DFT results

When SrCaFeO3Cl [P4/nmm] is calculated with r²SCAN, the volume is 15 A^3/atom.
We ran HSE06 on BaCa2(AsO4)2 [R-3] and found that its volume is 14 A^3/atom.
We ran r²SCAN on Y3IrAl3Ge2 [P-62m] and found that its volume is 20 A^3/atom.
When Ru2W [Cmcm] is calculated with r²SCAN+rVV10, the volume is 14 A^3/atom.
When Bi10Te3 [R-3m] is calculated with r²SCAN, the volume is 36 A^3/atom.
We ran HSE06+D3 on AlSe [R3m] and found that its volume is 24 A^3/atom.
We ran r²SCAN+rVV10 on HfMgLi2S4 [I-4m2] and found that its volume is 17 A^3/atom.
When La5Si3O13 [P63/m] is calculated with r²SCAN, the volume is 14 A^3/atom.
When Ca3In2Ge3O12 [Ia-3d] is calculated with r²SCANh, the volume is 12 A^3/atom.
We ran r²SCAN on FeNi2SbO6 [R3] and found that its volume is 10 A^3/atom.
When Ga2FeHf6 [P-62m] is calculated with r²SCAN, the volume is 19 A^3/atom.
We ran r²SCAN on Ca2P2Se6 [P21/c] and found that its volume is 25 A^3/atom. Measurements on it find a volume of 24.90 Å³/atom (diffraction).
When GaIr2NaAs [P4/nmm] is calculated with r²SCAN, the volume is 17 A^3/atom.
When gamma-MoCuO4 [P-1] is calculated with r²SCAN+U, the volume is 13 A^3/atom. In experiments on it, the volume is 12.68 Å³/atom (diffraction).
When Ni2HfCa [Fm-3m] is calculated with r²SCAN, the volume is 17 A^3/atom.
When Ca2AsTe [C2/m] is calculated with r²SCAN, the volume is 30 A^3/atom.